[PBE] KO₄Cl in F4̄3m, No. 216, at 3 GPa: lattice constant a = 7.294 Å, density = 2.371 g/cm³, mean distance to the nearest neighbour = 1.724 Å, shortest distance from Cl to its first shell of neighbours = 1.460 Å, longest distance from Cl to its first shell of neighbours = 1.460 Å, change in volume = -12.67 % [measured: KO4Cl (cubic KO4Cl type, F-43m) at ambient pressure: a = 7.47 Å (form stable above 295 C); KO4Cl (cubic, F-43m) at ambient pressure: density 2.177 g/cm³ (613 K, X-ray density, X-ray powder diffraction)]
[PBEsol] Ti₂WZrC₄ in R3̄m, No. 166, -3% biaxial strain in the (0001) plane: lattice constant a = 3.017 Å, lattice constant c = 31.17 Å, density = 8.493 g/cm³, mean distance to the nearest neighbour = 2.149 Å, shortest distance from Ti to its first shell of neighbours = 2.120 Å, longest distance from Ti to its first shell of neighbours = 2.161 Å
[PBE] TiNbGe4 in F222, -4.5% biaxial strain in the (001) plane: lattice constant a = 4.826 Å, lattice constant b = 8.309 Å, lattice constant c = 9.116 Å, density = 7.838 g/cm³, mean distance to the nearest neighbour = 2.662 Å, shortest distance from Nb to its first shell of neighbours = 2.683 Å
[PBE] Mn₄SmGeSi in Pnnm, No. 58: lattice constant a = 6.885 Å, lattice constant b = 15.14 Å, lattice constant c = 3.919 Å
[PBE+U] CsKNiF4 in P4/mmm: lattice constant a = 4.169 Å, lattice constant c = 14.28 Å
[PBEsol] Nb₅TaAsP₅ in Cm, No. 8: lattice constant a = 11.83 Å, lattice constant b = 3.331 Å, lattice constant c = 10.04 Å, density = 7.667 g/cm³, mean distance to the nearest neighbour = 2.523 Å, β of the conventional cell = 106.4 °
[PBE] CuGaSSe in Cc, +2.4% biaxial strain in the (100) plane: lattice constant a = 7.821 Å, lattice constant b = 8.026 Å, lattice constant c = 6.884 Å, density = 4.662 g/cm³, mean distance to the nearest neighbour = 2.372 Å, shortest distance from Se to its first shell of neighbours = 2.462 Å
[PBEsol] Zr₂HfN₃ in Cmcm, No. 63, -3% biaxial strain in the (001) plane: lattice constant a = 4.398 Å, lattice constant b = 13.19 Å, lattice constant c = 4.592 Å, density = 10.05 g/cm³, mean distance to the nearest neighbour = 2.184 Å, shortest distance from N to its first shell of neighbours = 2.164 Å
[PBE] monoclinic LiYO2 in P21/c, +1.2% biaxial strain in the (001) plane: lattice constant a = 6.323 Å, lattice constant b = 6.205 Å, lattice constant c = 6.325 Å, density = 3.975 g/cm³, mean distance to the nearest neighbour = 2.007 Å, shortest distance from Li to its first shell of neighbours = 1.911 Å [measured: LiYO2 (P21/c): a = 6.116, b = 6.189, c = 6.197 Å (structure determination, on the paper's own axes); unstrained LiYO2 (phase not stated): density 4.12 g/cm³]
[PBEsol] ilmenite-type ZnSnO3 in R-3, +1% biaxial strain in the (0001) plane: lattice constant a = 5.369 Å, lattice constant c = 13.91 Å, density = 6.659 g/cm³, mean distance to the nearest neighbour = 2.042 Å, shortest distance from Sn to its first shell of neighbours = 2.059 Å, longest distance from Sn to its first shell of neighbours = 2.134 Å [measured: unstrained ZnSnO3 (ilmenite, R-3): a = 5.284, c = 14.091 Å (powder X-ray diffraction)]
[PBE] NiOs₃Sb₃As₅ in Pm, No. 6, -3% biaxial strain in the (001) plane: lattice constant a = 5.451 Å, lattice constant b = 3.076 Å, lattice constant c = 13.01 Å, density = 10.43 g/cm³, mean distance to the nearest neighbour = 2.487 Å, shortest distance from As to its first shell of neighbours = 2.392 Å
[PBE+U] Fe₄Sc₂O₉ in P2₁/c, No. 14: lattice constant a = 6.488 Å, lattice constant b = 8.452 Å, lattice constant c = 6.563 Å, β of the conventional cell = 90.10 °
[PBEsol] SnGe8Si in Cm, +3% biaxial strain in the (001) plane: lattice constant a = 13.84 Å, lattice constant b = 4.181 Å, lattice constant c = 9.920 Å, density = 4.928 g/cm³, mean distance to the nearest neighbour = 2.476 Å, shortest distance from Sn to its first shell of neighbours = 2.618 Å
[PBE] ordered Sn₀.₂₅Ge₀.₅Si₀.₂₅O₂ in Pmmm, No. 47, +0.75% biaxial strain in the (001) plane: lattice constant a = 2.966 Å, lattice constant b = 6.415 Å, lattice constant c = 6.419 Å, density = 5.711 g/cm³, mean distance to the nearest neighbour = 1.903 Å, shortest distance from O to its first shell of neighbours = 1.858 Å
[rev-vdW-DF2] PbGeO₂ in Cm, No. 8, at 8 GPa: lattice constant a = 4.757 Å, lattice constant b = 4.668 Å, lattice constant c = 10.69 Å, density = 8.733 g/cm³, mean distance to the nearest neighbour = 2.012 Å, shortest distance from Ge to its first shell of neighbours = 1.917 Å
[PBE+D3(BJ)] scandium monoselenide (ScSe) in P3̄m1, No. 164: lattice constant a = 3.759 Å, lattice constant c = 21.29 Å, density = 4.740 g/cm³, mean distance to the nearest neighbour = 2.654 Å, shortest distance from Sc to another atom = 2.588 Å
[PBE] RbKHo2S4 in C2/m: lattice constant a = 15.17 Å, lattice constant b = 4.075 Å, lattice constant c = 7.059 Å, density = 4.488 g/cm³, mean distance to the nearest neighbour = 2.887 Å, β of the conventional cell = 98.86 °
[PBEsol] B1 yttrium monoselenide: lattice constant a = 5.692 Å, density = 6.048 g/cm³, mean distance to the nearest neighbour = 2.846 Å, shortest distance from Se to its first shell of neighbours = 2.846 Å, longest distance from Se to its first shell of neighbours = 2.846 Å [measured: a = 5.711 Å]
[PBE] GeSi₂N₄ in Imma, No. 74, -1.6% biaxial strain in the (001) plane: lattice constant a = 5.532 Å, lattice constant b = 5.552 Å, lattice constant c = 8.060 Å, density = 4.959 g/cm³, mean distance to the nearest neighbour = 1.825 Å, shortest distance from N to its first shell of neighbours = 1.776 Å
[LDA] TiSrO₂Se in Pmm2, No. 25 (remark: doubtful): lattice constant a = 3.804 Å, lattice constant c = 4.562 Å
[r²SCAN] Cu₅IrMoTi₃ in Amm2, No. 38, at 8 GPa: lattice constant a = 4.331 Å, lattice constant b = 4.301 Å, lattice constant c = 14.14 Å, density = 9.450 g/cm³, mean distance to the nearest neighbour = 2.536 Å, mean distance from the Mo site to its 14 nearest neighbours = 2.778 Å
[rev-vdW-DF2] WMoTe4 in P-6m2: lattice constant a = 3.535 Å, lattice constant c = 14.09 Å, density = 8.607 g/cm³, mean distance to the nearest neighbour = 2.734 Å, shortest distance from W to its first shell of neighbours = 2.737 Å, longest distance from W to its first shell of neighbours = 2.737 Å
[PBE] Ta₂ScCs₂O₈ in P4/mmm, No. 123: lattice constant a = 3.869 Å, lattice constant c = 15.22 Å, density = 5.836 g/cm³, mean distance to the nearest neighbour = 2.288 Å
[rev-vdW-DF2] Ge₂SbGaTe₅ in P3m1, No. 156, +2.4% uniaxial strain along [0001]: lattice constant a = 4.170 Å, lattice constant c = 17.18 Å, density = 6.259 g/cm³, mean distance to the nearest neighbour = 2.925 Å, shortest distance from Sb to its first shell of neighbours = 3.003 Å, longest distance from Sb to its first shell of neighbours = 3.186 Å
[PBEsol] ordered CdIn₀.₅Al₁.₅O₄ in Cm, No. 8, +3% biaxial strain in the (001) plane: lattice constant a = 18.55 Å, lattice constant b = 3.297 Å, lattice constant c = 5.428 Å, density = 5.544 g/cm³, mean distance to the nearest neighbour = 1.960 Å, shortest distance from In to its first shell of neighbours = 2.169 Å
[PBEsol] ordered K₀.₅Li₀.₅Ta₀.₅Nb₀.₅O₃ in R3, No. 146: lattice constant a = 5.559 Å, lattice constant c = 13.94 Å, density = 5.554 g/cm³, mean distance to the nearest neighbour = 1.997 Å
[PBE] MnAuCs₂Cl₆ in P3̄m1, No. 164: lattice constant a = 7.406 Å, lattice constant c = 6.374 Å, density = 4.005 g/cm³, mean distance to the nearest neighbour = 2.757 Å, shortest distance from Au to its first shell of neighbours = 2.679 Å, longest distance from Au to its first shell of neighbours = 2.679 Å
[PBEsol] YScInN3 in Imm2: lattice constant a = 3.310 Å, lattice constant b = 4.694 Å, lattice constant c = 9.824 Å, density = 6.325 g/cm³, mean distance to the nearest neighbour = 2.286 Å
[PBEsol] D8m pentamolybdenum trisilicide, +4.5% biaxial strain in the (110) plane: lattice constant a = 9.690 Å, lattice constant c = 5.089 Å, density = 7.861 g/cm³, mean distance to the nearest neighbour = 2.533 Å, shortest distance from Mo to its first shell of neighbours = 2.497 Å, longest distance from Mo to its first shell of neighbours = 3.346 Å [measured: unstrained Mo5Si3 (D8m, I4/mcm): density 8.2 g/cm³; unstrained Mo5Si3 (I4/mcm): a = 9.642, c = 4.909 Å]
[PBEsol] rock-salt ZnTe in Fm-3m: lattice constant a = 5.662 Å
[PBE] TiCrN₂ in P4/mmm, No. 123, -3% uniaxial strain along [001]: lattice constant a = 2.991 Å, lattice constant c = 4.057 Å, density = 5.851 g/cm³, mean distance to the nearest neighbour = 2.028 Å, shortest distance from Cr to its first shell of neighbours = 2.028 Å, longest distance from Cr to its first shell of neighbours = 2.115 Å
[PBE] AlGa₂NSb₂ in I4̄m2, No. 119, +2% biaxial strain in the (110) plane: lattice constant a = 3.971 Å, lattice constant c = 17.73 Å, density = 5.041 g/cm³, mean distance to the nearest neighbour = 2.406 Å, shortest distance from Sb to its first shell of neighbours = 2.630 Å, longest distance from Sb to its first shell of neighbours = 2.682 Å